DFT results

BaBeSi (P6_3/mmc, No. 194) was studied in r2SCAN+rVV10, where its calculated band gap equals 0.00 eV.

Within r2SCAN+rVV10, CaO2 (I4/mmm) is found to have a calculated band gap of 3.61 eV.

Within HSE, Cs2CaMgCl6 (P-3m1, No. 164) is found to have a calculated band gap of 6.65 eV.

Within G0W0 with spin-orbit coupling, Bi2Si3O6(BO3)2 (I2_13, No. 199) is found to have a calculated band gap of 6.03 eV.

Within HSE, BaBiO2I (Cmcm) is found to have a calculated band gap of 3.95 eV.

Within HSE, YPaO4 (I4_1/amd, No. 141) is found to have a calculated band gap of 4.53 eV.

Within HSE, osmium digermanide (C2/m, No. 12) is found to have a calculated band gap of 0.20 eV.

Within DD-RSH-CAM with spin-orbit coupling, lithium zinc chloride (Cmmm, No. 65) is found to have a calculated band gap of 7.98 eV.

Within r²SCAN, delafossite AgCoO2 (R-3m) is found to have a calculated band gap of 1.07 eV.

Sr2AsI (R-3m, No. 166) was studied in HSE, where its calculated band gap equals 2.10 eV.

Ag2HfS3 (Cmce, No. 64) was studied in r²SCAN, where its calculated band gap equals 1.36 eV.

TlAsSe2 (P21) was studied in HSE, where its calculated band gap equals 1.57 eV.

PbP2O7 (R-3, No. 148) was studied in r2SCAN+rVV10, where its calculated band gap equals 3.05 eV.

Within r2SCAN+rVV10, orthorhombic germanium(II) sulfide (Pnma, No. 62) is found to have a calculated band gap of 1.29 eV. Measurements on GeS (Pnma) find a band gap of 1.59 eV (single crystal, room-temperature absorption).

SrSnS2 (P2_1/m, No. 11) was studied in r2SCAN+rVV10, where its calculated band gap equals 0.43 eV.

perovskite potassium trifluoromagnesate (Pm-3m, No. 221) was studied in HSE, where its calculated band gap equals 9.66 eV.